Simulation summary

| formula | symmetry | measured | method | remark | calculated bandgap energy [eV] |
|---|---|---|---|---|---|
| BaCuSiTe3 | Pc | BaCuSiTe3 (monoclinic): band gap 1.65 eV | HSE | - | 2.1 |
| rhombohedral SbSiTe3 | #148 | band gap 0.6 eV (powder, optical absorption edge) | HSE | - | 0.9 |
| orthorhombic Dy2S2Te | #62 | - | HSE | 4f levels left out | 1.1 |
| cubic BiNiTe | #198 | - | r2SCAN+rVV10 | - | 0.0 |